DFT (r2SCAN) predicts that NaCuTiS3 (space group Pnma) has a unit-cell edge length a of 12.88 Å, a length of lattice vector b of 3.573 Å and a c-axis lattice parameter of 9.586 Å. Measurements on NaCuTiS3 (Pnma) find a = 12.738, b = 3.554, c = 9.539 Å (single crystal, single-crystal X-ray diffraction, on the paper's own axes). hybrid DFT (HSE06) gives a cadmium-for-gold substitution (next to 4 Al, 1 Au and 5 Mn) in Mn₂Au₃Al (space group P4mm) (substituted fraction x = 1/12) (remark: doubtful: it includes the strain energy of another functional's geometry) an energy of substitution of 1.13 eV. DFT (LDA) predicts that a neutral sulfur-on-tin antisite defect (site 3 of 3) in HfSn₃S₆Se₂ (space group P3m1) (36-atom cell, μi = μi(pure element)) (remark: doubtful: it includes the strain energy of another functional's geometry) has an E_form of 2.30 eV. HISS predicts that the (110) surface plane of LiTaIrAl (space group F-43m) (film thickness 19.4 Å) has a calculated Eg of 0.00 eV. hybrid DFT (HSE06) gives Zr₃TaSi₂ (space group Fmm2) (remark: doubtful: it includes the strain energy of another functional's geometry) a formation enthalpy of -0.82 eV per atom. MEAM (force field) predicts that the (001) surface of Mn (space group Cmcm) (13.1 Å film) has a surface energy of 1.41 J/m^2. hybrid DFT (HSE06) predicts that SrCaAg₂ (space group P4/mmm) has a density of states within about 0.4 eV of the Fermi energy of 0.607 states/eV per atom. DFT-PBEsol gives BaSrCa₂Bi₂S (space group Fmm2) a me* of 0.19 m_e. hybrid DFT (HSE06) predicts that the (110) surface of Ge2STe (space group P21/m) (6.6 Å film) has an electron affinity of 3.73 eV. DFT (r2SCAN) predicts that the (11-20) surface plane of Cu₂FeAlO₄ (space group P-3m1) (film thickness 5.6 Å) has a mean nearest-neighbour distance of 1.821 Å, a film thickness measured between the outermost atomic centers of 4.586 Å and a minimum interatomic distance of 1.765 Å. GAM gives Y₂Zr₂N₃ (space group C2/m) (remark: doubtful: it includes the strain energy of another functional's geometry) a formation enthalpy of -0.93 eV per atom. DD-r2SCANH predicts that an antimony-for-selenium substitution (next to 3 Cu and 1 Ta) in Cu₆TaNbSe₈ (space group I-4m2) (substituted fraction x = 1/16) (remark: doubtful) has a net spin magnetization integrated over the cell of 0.011 μ_B and a maximum local spin moment of 0.004 μ_B. hybrid DFT (HSE06) gives the (110) surface of Ta2NbMo3 (space group P4/mmm) (4.5 Å film) (remark: doubtful: it includes the strain energy of another functional's geometry) a surface energy of 3.00 J/m^2. DFT-PBEsol gives the (010) surface plane of ZrTi₂WN₂ (space group Amm2) (film thickness 13.8 Å) a surface energy of 2.10 J/m^2. r2SCAN+SOC gives the (010) surface plane of Ca₃Pt₄Si₂ (space group C2/m) (film thickness 4.2 Å) an E_vac − EF of 3.31 eV. DFT (r2SCAN) gives a neutral Sn-on-As antisite in CdZnSn2As4 (space group I-4) (40-atom cell, from the pure elements) an E_form of 1.32 eV. DFT (r2SCAN) gives rock-salt VN (space group Fm-3m) an average volume per atom of 8.7 Å^3/atom. In experiments on it, the volume is 8.82 Å³/atom (293 K, diffraction). DFT-PBEsol gives MgGeSb₂ (space group I-42d) a calculated Eg of 0.29 eV. r2SCAN+rVV10 gives a platinum-for-titanium substitution in tetragonal SrTiO₃ (space group I4/mcm) (substituted fraction x = 1/8) an energy of substitution of 8.55 eV. hybrid DFT (HSE06) predicts that a lead-for-indium substitution (next to 3 As and 1 Sb) in In₄Ga₄As₅Sb₃ (space group Amm2) (dopant: Pb, 12.5%) has a calculated E_LUMO − E_HOMO of 0.000 eV. DFT-PBEsol predicts that a neutral zinc-on-titanium antisite defect (site 1 of 2) in Ti₄Pd₅Zn (space group P4/mmm) (40-atom cell, μi = μi(pure element)) has an E_form of -0.06 eV. PBEsol+DMFT gives the (110) surface plane of Fe₄Al₃Si (space group P4/mmm) (film thickness 6.0 Å) a largest local d moment surviving at long times in the paramagnet of 1.361 μ_B, a largest equal-time local magnetic moment of any d shell of 2.040 μ_B and a m*/m_band of 2.342. MACE-MPA-0 (machine-learned potential) gives the (110) surface plane of BaRu₂O₈ (space group C2/m) (film thickness 4.7 Å) a surface energy of 0.03 J/m^2. hybrid DFT (HSE06) gives a neutral silicon-on-tin antisite defect (site 3 of 5) in Si₇Ge₂Sn₅ (space group P1) (supercell of 42 atoms) a calculated largest gap near EF of 0.453 eV and a calculated E_LUMO − E_HOMO of 0.453 eV.